Computed values

crystal; symmetry; case; method; remark; top zone-centre optical mode [cm-1]; measured
Cs2SN2; R-3m, #166; -; LDA; without LO-TO splitting; 2259; -
Ge6S2Se3Te; P2/m; -; MACE-MPA-0 (machine-learned potential); without LO-TO splitting; 211; -
TaWCN; Pmn21; -; MACE-MPA-0 (machine-learned potential); "doubtful: it relaxed to a cell whose proportions differ from the given one's by over 8%; without LO-TO splitting"; 545; -
SrCuBr4; I4/mcm; -; SevenNet-l3i5 (machine-learned potential); without LO-TO splitting; 198; -
AuCu4; I4/m; -; EAM (force field); without LO-TO splitting; 221; -
β-mercury sulfide; F-43m, #216; +3% biaxial strain in the (001) plane; PET-OMAD-S+D3(BJ) (machine-learned potential); without LO-TO splitting; 188; HgS (F-43m): highest zone-centre phonon 177 cm⁻¹ (film, optical spectra)
Ru6WTa; P4/mmm, #123; -; PBEsol; without LO-TO splitting; 208; -
AgK3Br3I; Cm, #8; -; HSE06; without LO-TO splitting; 148; -
Al4NiPtRh2; R-3m, #166; -; HSE06; without LO-TO splitting; 335; -
CsKAg2Te2; P-3m1; -; PBEsol; without LO-TO splitting; 142; -
MgCdHg2Te4; Pm; -; HSE06; without LO-TO splitting; 242; -
MoScN3; Ama2, #40; +4.5% biaxial strain in the (100) plane, other dimensions held; HSE06; without LO-TO splitting; 926; -
Mo2NbSe2Te4; P3m1, #156; at 1.5 GPa; rVV10; without LO-TO splitting; 276; -
PdMoZr2; P4/mmm, #123; on the lattice of Ta2MoPd; HSE06; without LO-TO splitting; 274; -
CuAuZr; I4mm, #107; -; SevenNet-0 (machine-learned potential); without LO-TO splitting; 201; -
Ti3Si5C8; P3m1, #156; -; r2SCAN; without LO-TO splitting; 881; -